Q: What does r²SCAN+SOC give for a neutral C vacancy (site 4 of 6) in TiHf4NbC6 (space group P3m1) (48-atom cell)?
A: The density of states within about 0.4 eV of the Fermi energy is 0.204 states/eV per atom.

Q: What does SevenNet-0 (machine-learned potential) give for S at the O position (site 3 of 4) in Y3BiO7 (space group Cmcm, orthorhombic) (sublattice concentration 1/28)?
A: The substitutional energy is 2.94 eV.

Q: What does DFT-HSE06 give for a neutral Rb interstitial in Rb2CaZn2S4 (space group C2/m, monoclinic) (36-site supercell)?
A: The calculated widest gap in the density of states around E_F is 3.466 eV and the calculated highest occupied to lowest unoccupied eigenvalue gap is 0.000 eV.

Q: What does DFT-r2SCAN give for AlGeO3 (space group P-31m, trigonal)?
A: The lattice parameter along the a axis is 4.821 Å, the c lattice constant is 5.785 Å, the mass per unit volume is 4.209 g/cc, the average nearest-neighbor distance is 1.805 Å and the minimum nearest-neighbour distance is 1.783 Å.

Task: estimate the PET-OMAD-S (machine-learned potential) result for a neutral missing Sc atom (next to 1 Ga, 4 Ru, 6 Sc and 3 Sn) in Sc4Ru2GaSn (space group R-3m, rhombohedral) (32-atom supercell, referenced to the pure elements).
Answer: defect formation energy 1.58 eV

Q: What does DFT-HSE06 give for the (0001) face of Li3As (space group P6_3/mmc, hexagonal) (film thickness 15.6 Å)?
A: The electron affinity (EA) is 1.79 eV.

Q: What does DFT-HSE06 give for a neutral Pt-on-Ge antisite defect (9-fold site) in Ca2PtGe2 (space group C2/m, monoclinic) (30-atom supercell, referenced to the pure elements) (remark: doubtful: it includes the strain energy of another functional's geometry)?
A: The defect formation energy is -0.13 eV.

Task: estimate the DFT-r2SCAN result for a neutral Na interstitial in Na2ThF6 (space group P-31m, trigonal) (27-atom supercell, referenced to the pure elements).
Answer: defect formation energy 1.39 eV

Q: What does DFT-HSE06 give for SiGeC3 (space group Cm, monoclinic) (remark: doubtful: it includes the strain energy of another functional's geometry)?
A: The formation energy referenced to the Cm phases of Si2C3 and Ge2C3 is -0.808 meV/atom.

Q: What does rev-vdW-DF2 give for Cl substituting for Te (site 5 of 6) in HfMo3Se2Te6 (space group P3m1) (1 in 24)?
A: The density of states within about 0.4 eV of the Fermi energy is 0.370 states/eV per atom.

Task: estimate the MS0 result for the (11-20) surface of SrCaNiZn (space group R3m) (8.3 Å film).
Answer: electron work function 2.89 eV

Q: What does DFT-HSE06 give for the (100) face of TaW2Mo8 (space group C2/m, monoclinic) (film thickness 11.2 Å) (remark: doubtful: it includes the strain energy of another functional's geometry)?
A: The surface energy per unit area is 3.89 J/m2.

Q: What does DFT-r2SCAN give for the (100) face of Zr2Pt2Ga (space group C2/c, monoclinic) (film thickness 17.7 Å)?
A: The average nearest-neighbor distance is 2.632 Å, the vertical distance between the film's topmost and bottommost nuclei is 15.93 Å and the minimum nearest-neighbour distance is 2.514 Å.

Q: What does DFT-r2SCAN give for a neutral missing As atom (site 3 of 3) in Al7P2As3Sb2 (space group R3m, rhombohedral) (56-site supercell) (remark: doubtful: the moment doesn't fit the electron count, so bands are partly filled on this k-mesh)?
A: The net spin magnetisation per cell is 0.701 μ_B and the maximum atom-resolved spin moment is 0.066 μ_B.

Task: estimate the DFT (LDA) result for the (100) surface of KCaAs (space group P4/nmm) (10.1 Å film).
Answer: calculated band gap 0.87 eV

Task: estimate the DFT-PBEsol result for Ga3Fe5N (space group I4mm, tetragonal).
Answer: density of states within about 0.4 eV of the Fermi energy 0.989 states/eV per atom, spin polarization P close to the Fermi level -30.17 % and maximum atom-resolved spin moment 1.500 μ_B

Task: estimate the HSE06+D3(BJ) result for a nanosheet of InAlTe3 (space group R3m, rhombohedral) (number of layers: 2).
Answer: density of states within about 0.2 eV of the Fermi energy 0.214 states/eV per atom

Q: What does DFT-r2SCAN give for the (110) face of MgLaAgIn (space group F-43m, cubic) (film thickness 10.3 Å)?
A: The surface energy per unit area is 0.86 J/m2.

Task: estimate the DFT-PBEsol result for the (110) face of VTaNbC3 (space group I4mm, tetragonal) (film thickness 4.4 Å).
Answer: surface energy per unit area 1.83 J/m2

Q: What does DFT-HSE06 give for Ge at the O position in delafossite ScCuO2 (space group R-3m, rhombohedral) (sublattice concentration 1/14)?
A: The calculated widest gap in the density of states around E_F is 1.326 eV and the calculated highest occupied to lowest unoccupied eigenvalue gap is 0.716 eV.
When undoped ScCuO2 (3-layer polytype, R-3m) is measured, the optical gap is 3.88 eV (powder, UV-vis absorption spectra).

Q: What does HISS+SOC give for the (100) surface of LiAg3Cl4 (space group I-42m) (8.7 Å film)?
A: The calculated minimum direct band gap is 4.091 eV.

Task: estimate the DFT-r2SCAN result for the (110) face of ordered SrMg0.5Zn0.5 (space group P4/mmm, tetragonal) (film thickness 13.7 Å).
Answer: density of states within about 0.2 eV of the Fermi energy 0.827 states/eV per atom

Q: What does BEEF-vdW give for the (100) face of Cd2Zn3S2Se3 (space group Imm2, orthorhombic) (film thickness 8.0 Å)?
A: The valence band maximum below the vacuum level is 5.97 eV.

Q: What does DFT-PBEsol give for Mg3WRh4 (space group I4/mmm, tetragonal)?
A: The lowest q = 0 optical phonon frequency ν_opt (minus sign if imaginary) is 127.0 cm-1.